1. Ti3S4Se2 [P-3m1]: rVV10 average volume per atom 21 Å3/atom
2. Na2S [P63/mmc], at 2 GPa: DFT (LDA) average electron effective mass 0.23 m_0
3. In3GaTe4 [Cm]: PET-OMAD-S+D3(BJ) (machine-learned potential) average volume per atom 31 Å3/atom
4. Ni₃Cu₃Sn₂ [Amm2], under biaxial strain of +2.4% in the (100) plane: RPBE DOS within ~0.2 eV of EF 0.590 states/eV per atom
5. rutile GeO2 [P42/mnm], -1.5% uniaxial strain along [001]: rigid-ion Morse (force field) average volume per atom 9 Å3/atom [experiment: unstrained GeO2 (P42/mnm): volume 9.22 Å³/atom (diffraction)]
6. CuZnSn₂O₆ [R3]: DFT (PBEsol) net spin moment 0.1 Bohr magnetons per atom
7. AgHg2InSe4 [Cm]: MACE-MPA-0 (machine-learned potential) bulk elastic modulus 39 GPa
8. YAl₃N₄ [R-3m]: DFT (PBEsol) theoretical direct band gap 1.450 eV
9. YScGaN3 [P3m1], on the lattice of YScInN3: PBE0 theoretical direct band gap 3.471 eV
10. SiGe₃O₈ [C2], under biaxial strain of -1.6% in the (010) plane: GLLB-SC average electron effective mass 0.58 m_0
11. Ta2O5 [Pmmn], +1% biaxial strain in the (100) plane: DFT (PBE) distance from oxygen to the furthest atom in its first coordination sphere 2.248 Å, strain perpendicular to the (100) plane -0.756 %
12. Ni₃SO₆ [R3], lattice parameters set to Ni₃SeO₆ values: HSEsol highest spin magnetic moment among all atomic sites 1.703 μB